First-principles data

Formula	Symmetry	Theory	Result	measured
Ga4TeS3H4	#1	r2SCAN+D3(BJ)	average electron effective mass 0.37 m0	-
MoGeSi	#65	DFT-HSE06	calculated E_gap 0.00 eV	-
CdMg3Se3Te	R3m	DFT-PBEsol	c13 31.75 GPa; c33 72.42 GPa; c44 12.28 GPa; Poisson's ratio from the Hill-averaged bulk and shear moduli 0.359; longitudinal acoustic velocity (polycrystalline average) 3.977 km/s; vt (polycrystal) 1.867 km/s	-
TaNO	#109	PBE0-1/3	calculated E_gap 3.94 eV	TaNO (P21/c): band gap 2.25 eV (powder, optical)